Computed values

## Nb3WO8 (P2/m)
DFT-r2SCAN results
density of states within about 0.4 eV of the Fermi level: 0.410 states/eV per atom

## HfTi2VS8 (P2/m)
DFT-PBE results
density of states within about 0.4 eV of the Fermi level: 0.325 states/eV per atom
spin polarisation near the Fermi level: 50.24 %
largest spin moment on one atom: 0.914 μB

## WMo<sub>3</sub>C<sub>4</sub> (P6<sub>3</sub>/mmc), +1.2% biaxial strain in the (0001) plane
DFT (LDA) results
density of states within about 0.4 eV of the Fermi level: 0.348 states/eV per atom
energy relative to the unstrained cell: 6.505 meV/atom
mean in-plane stress, positive in tension: 8.261 GPa

## WMo₂ReS₈ (P3m1), biaxially strained by -0.5% in the (0001) plane
PBE+D3(BJ) results
density of states within about 0.4 eV of the Fermi level: 0.252 states/eV per atom
largest spin moment on one atom: 0.000 μB
energy relative to the unstrained cell: 0.557 meV/atom
mean in-plane stress, positive in tension: -0.987 GPa

## Pb3PSb (P2), P2 order
WC results
density of states within about 0.4 eV of the Fermi level: 0.382 states/eV per atom

## W<sub>2</sub>MoReSe<sub>8</sub> (Pmm2)
GFN1-xTB (tight binding) results
remark: doubtful: it relaxed to a cell whose proportions differ from the given one's by over 8%
density of states within about 0.4 eV of the Fermi level: 0.245 states/eV per atom
shear modulus (Hill average): 27.14 GPa
Young's modulus (Hill average): 68.14 GPa
Poisson's ratio (Hill average): 0.256

## Ti<sub>4</sub>Nb<sub>2</sub>C<sub>3</sub>N<sub>3</sub> (Pm), -0.8% biaxial strain in the (001) plane
MS2 results
density of states within about 0.4 eV of the Fermi level: 0.315 states/eV per atom

## LuSbAs (C2)
vdW-DF-cx results
density of states within about 0.4 eV of the Fermi level: 0.271 states/eV per atom

## Nb<sub>5</sub>Ge<sub>3</sub> (I4/mcm)
DFT-PBE results
density of states within about 0.4 eV of the Fermi level: 0.552 states/eV per atom

## fct PtFe
DFT-PBEsol results
remark: not the ground state; doubtful: the run may have ended in a false, metastable or unconverged electronic or spin state
density of states within about 0.4 eV of the Fermi level: 1.158 states/eV per atom
largest spin moment on one atom: 2.781 μB
lab value: ordered moment 2.8 μB (for Fe, by neutron diffraction, on a bulk sample)

## Ti6AlSiC4 (P-6m2), +2% biaxial strain in the (0001) plane
DFT-r2SCAN results
remark: doubtful: the average over energy may be far from the value at the Fermi level itself, and can even change the other way
density of states within about 0.4 eV of the Fermi level: 0.303 states/eV per atom

## Zr2SeTe3 (P3m1), -1.2% uniaxial strain along [1-100]
rVV10 results
density of states within about 0.4 eV of the Fermi level: 0.430 states/eV per atom
energy relative to the unstrained cell: 0.917 meV/atom
uniaxial stress, positive in tension: -0.820 GPa

## Nb<sub>4</sub>AlTe<sub>8</sub> (F-43m), -1.5% biaxial strain in the (111) plane
DFT-PBEsol results
density of states within about 0.4 eV of the Fermi level: 0.494 states/eV per atom
energy relative to the unstrained cell: 1.300 meV/atom
mean in-plane stress, positive in tension: -1.237 GPa

## Pd<sub>5</sub>NiTe<sub>6</sub> (P-3m1)
DFT-PBE results
density of states within about 0.4 eV of the Fermi level: 0.579 states/eV per atom

## Cu<sub>2</sub>SSe (P-6m2)
WC results
density of states within about 0.4 eV of the Fermi level: 0.346 states/eV per atom

## W<sub>3</sub>FeB<sub>8</sub> (P3m1)
DFT-PBE results
density of states within about 0.4 eV of the Fermi level: 0.295 states/eV per atom
spin polarisation near the Fermi level: -18.00 %
largest spin moment on one atom: 1.474 μB